Simulation summary

SnBiSbTe4 [R3m], sheet, 1 layer
functional: LDA (VWN)
calculated direct band gap: 0.867 eV

(010)-oriented ordered In0.5Al0.5N surface [Pmc2_1, no. 26], 11.5 Å film
functional: HSE06@PBE
calculated direct band gap: 2.234 eV
measured: In0.5Al0.5N (alloy, wurtzite, P63mc): optical gap = 2.56 eV (film, sputtered on sapphire, degenerate n-type 10^20-10^21 cm-3, Burstein-Moss shifted)

CdCl2 [R-3m, no. 166]
functional: revPBE+D3(BJ)
calculated direct band gap: 3.680 eV
measured: band gap = 6.4 eV (single crystal, near-normal-incidence reflectance)

(100)-oriented GaLiSSe surface [Pmn2_1, no. 31], 5.8 Å film
functional: DFT (PBE)
calculated direct band gap: 2.062 eV

(11-20)-oriented ordered AlP0.4As0.6 surface [R3m, no. 160], 7.9 Å film
functional: HSE06 hybrid DFT
calculated direct band gap: 2.170 eV

NaSbSeTe [Pmn21], sheet, 1 layer
functional: HSE06 hybrid DFT
remark: doubtful: the k-mesh, or the interpolation on it, may be too coarse
calculated direct band gap: 0.466 eV

CrSi2 [P6422]
functional: DFT (PBEsol)
calculated direct band gap: 0.491 eV
measured: smallest direct gap = 0.67 eV (optical absorption)

BiSb3Te6 [Pm, no. 6], two-dimensional crystal, 2 layers
functional: PBEsol+D3
calculated direct band gap: 0.438 eV
measured: bulk BiSb3Te6 (alloy, R-3m): band gap = 0.17 eV (FTIR absorption edge)

(10-10)-oriented hexagonal Na3Sb surface, 4.6 Å film
functional: DFT (PBE)
calculated direct band gap: 0.373 eV
measured: Na3Sb (hexagonal, P63/mmc): band gap = 1.1 eV (n-type photocathode)

(11-20)-oriented SnSi5 surface [P3m1, no. 156], 8.0 Å film, hydrogen-capped
functional: PBE0
calculated direct band gap: 2.482 eV

(100)-oriented Zn3SeTe2 surface [Imm2, no. 44], 6.3 Å film
functional: HSE06@PBE
calculated direct band gap: 2.758 eV

wurtzite CdSe [P63mc], (10-10) surface, 11.2 Å film
functional: HSE06@PBE
calculated direct band gap: 1.944 eV
measured: bulk CdSe (hexagonal, P63mc): band gap = 1.74 eV

In4AlGaAs6 [Cm], (010) surface, 18.9 Å film
functional: PBE+D3(BJ)
calculated direct band gap: 0.515 eV

(100)-oriented monoclinic AlGaO3 surface, 17.7 Å film
functional: DFT (PBEsol)
calculated direct band gap: 2.858 eV
measured: AlGaO3 (alloy, R-3c): band gap = 6.45 eV (film, XPS energy-loss onset)

Zr2N2ClBr [R3m, no. 160], two-dimensional crystal, 3 layers
functional: PBE+D3(BJ)
calculated direct band gap: 1.518 eV

(11-20)-oriented ordered Cs0.5Rb0.5I surface [R-3m, no. 166], 13.5 Å film
functional: DFT (PBE)
calculated direct band gap: 3.366 eV

Ge2Bi3SbTe8 [Pm, no. 6], two-dimensional crystal, 2 layers
functional: rev-vdW-DF2
calculated direct band gap: 0.548 eV

(11-20)-oriented MgGaScO4 surface [R3m, no. 160], 6.7 Å film
functional: revTPSS
calculated direct band gap: 3.226 eV

(010)-oriented ZrSi3O8 surface [Cmmm, no. 65], 9.5 Å film
functional: HSE06@PBE
calculated direct band gap: 4.487 eV

(110)-oriented GaAs surface, 8.2 Å film
functional: HSE06@PBE
calculated direct band gap: 1.739 eV
measured: bulk GaAs (F-43m): band gap = 1.4 eV (300 K)

Al2GeSiO7 [Cm, no. 8]
functional: PBE0@PBE
calculated direct band gap: 6.473 eV

(110)-oriented LiPS3 surface [C2/m, no. 12], 22.5 Å film
functional: PBE0@PBE
calculated direct band gap: 3.893 eV

HfSiO4 [P6_3mc, no. 186]
functional: DFT (PBE)
calculated direct band gap: 4.763 eV

(110)-oriented ordered Ge0.5Si0.5O2 surface [I4_1md, no. 109], 8.6 Å film
functional: DFT (PBE)
calculated direct band gap: 2.829 eV

(001)-oriented ScNaSi2O6 pyroxene surface, 10.3 Å film
functional: DFT-LDA
calculated direct band gap: 2.146 eV

(001)-oriented ordered Si0.5Ge0.5 surface [C2/c, no. 15], 8.3 Å film, hydrogen-capped
functional: HSE06@PBE
calculated direct band gap: 2.069 eV

MgSr2H6, (10-10) surface slab, about 9 Å thick (on the ordered crystal's own axes), with I for the outermost H
functional: HSE06@PBE
calculated direct band gap: 3.017 eV

BiSbSeTe2 [P2/m], sheet, 2 layers
functional: r2SCAN+D3(BJ)
calculated direct band gap: 0.704 eV

(11-20)-oriented TlBaSiH surface [P3m1, no. 156], 4.5 Å film
functional: HSE06@PBE
calculated direct band gap: 0.870 eV

(110)-oriented Ge-IV surface, 9.8 Å film, hydrogen-capped
functional: r2SCAN meta-GGA
remark: doubtful: the gap is so narrow that the bands may be crossed or inverted
calculated direct band gap: 0.062 eV

(11-20)-oriented Al2O3 surface [R3m, no. 160], 6.0 Å film
functional: DFT (PBEsol)
calculated direct band gap: 4.059 eV
measured: bulk Al2O3 (R-3c): band gap = 8.8 eV

(010)-oriented monoclinic ZrO2 surface [P2_1/c, no. 14], 10.4 Å film
functional: HSE06@PBE
calculated direct band gap: 3.412 eV
measured: bulk ZrO2 (monoclinic, P21/c): smallest direct gap = 5.3 eV (electron energy loss spectroscopy)